Compound; Symmetry; Case; Functional; Remark; Result; observed
black ZnP2; -; -; PBE+D3; doubtful; reciprocal of the direction-averaged inverse hole effective mass 0.394 m_e; hole mass = 4.27 m_e (along a, exciton reflectivity and transmission spectra)
CsBe2BO3F2; R32; -; AM05; doubtful; reciprocal of the direction-averaged inverse hole effective mass 2.557 m_e; -
InGaZnO4; R3m; +0.75% biaxial strain in the (0001) plane; PBE; doubtful; reciprocal of the direction-averaged inverse hole effective mass 0.998 m_e; -
AgTaO3; R-3c; -; PBEsol; -; "reciprocal of the direction-averaged inverse hole effective mass 1.759 m_e; GH 72.34 GPa; Young's modulus E in the Hill approximation 193.4 GPa; Poisson's ratio (Voigt–Reuss–Hill average) 0.337; longitudinal sound velocity vl (polycrystalline) 5.604 km s⁻¹; shear sound speed (polycrystalline) 2.780 km s⁻¹"; -
ordered NiCl1.5Br0.5; C2/m; +3% biaxial strain in the (001) plane; rev-vdW-DF2; -; "reciprocal of the direction-averaged inverse hole effective mass 1.158 m_e; largest local magnetic moment (spin contribution) 1.435 μB; energy relative to the unstrained structure 11.43 meV atom⁻¹; average in-plane stress (σxx + σyy)/2 (tensile > 0) 3.089 GPa"; -
Zr3TiO8; Amm2; at 4 GPa; mBJ; doubtful; reciprocal of the direction-averaged inverse hole effective mass 2.086 m_e; -
ordered Na1.5Li0.5ZnS2; Imm2; at 5 GPa; GLLB-SC; -; reciprocal of the direction-averaged inverse hole effective mass 0.695 m_e; -
Na3V6N11; P4bm; +3.6% biaxial strain in the (100) plane, other dimensions held; r2SCAN; -; "reciprocal of the direction-averaged inverse hole effective mass 1.872 m_e; energy relative to the unstrained structure 15.86 meV atom⁻¹; average in-plane stress (σxx + σyy)/2 (tensile > 0) 4.957 GPa"; -
β-SiBr4; -; +1.5% uniaxial strain along [001]; r²SCAN+D3(BJ); -; reciprocal of the direction-averaged inverse hole effective mass 2.334 m_e; -
rock-salt SrTe; Fm-3m; +1.6% biaxial strain in the (001) plane; LDA; -; "reciprocal of the direction-averaged inverse hole effective mass 0.317 m_e; energy relative to the unstrained structure 5.368 meV atom⁻¹; average in-plane stress (σxx + σyy)/2 (tensile > 0) 1.508 GPa"; -
ordered In0.25Al0.75P; Pm; at 0.5 GPa; LDA; -; reciprocal of the direction-averaged inverse hole effective mass 0.351 m_e; -
Cd6SeTe5; P3m1; -; optB88-vdW; -; reciprocal of the direction-averaged inverse hole effective mass 0.133 m_e; -
SrPbSn2O6; Amm2; -; LAK; doubtful; reciprocal of the direction-averaged inverse hole effective mass 1.450 m_e; -
CdSnO2; P4/nmm; -; PBE+D3(BJ); -; reciprocal of the direction-averaged inverse hole effective mass 0.781 m_e; -
ordered LiTa0.5Nb0.5O3; Fm-3m; at 5 GPa; PBEsol; doubtful; reciprocal of the direction-averaged inverse hole effective mass 1.596 m_e; -
ordered Hf0.5Ti0.5S2; P-3m1; +1.2% uniaxial strain along [0001]; optB88-vdW; -; "reciprocal of the direction-averaged inverse hole effective mass 0.300 m_e; energy relative to the unstrained structure 0.402 meV atom⁻¹; σ_uniaxial (tensile > 0) 0.484 GPa"; -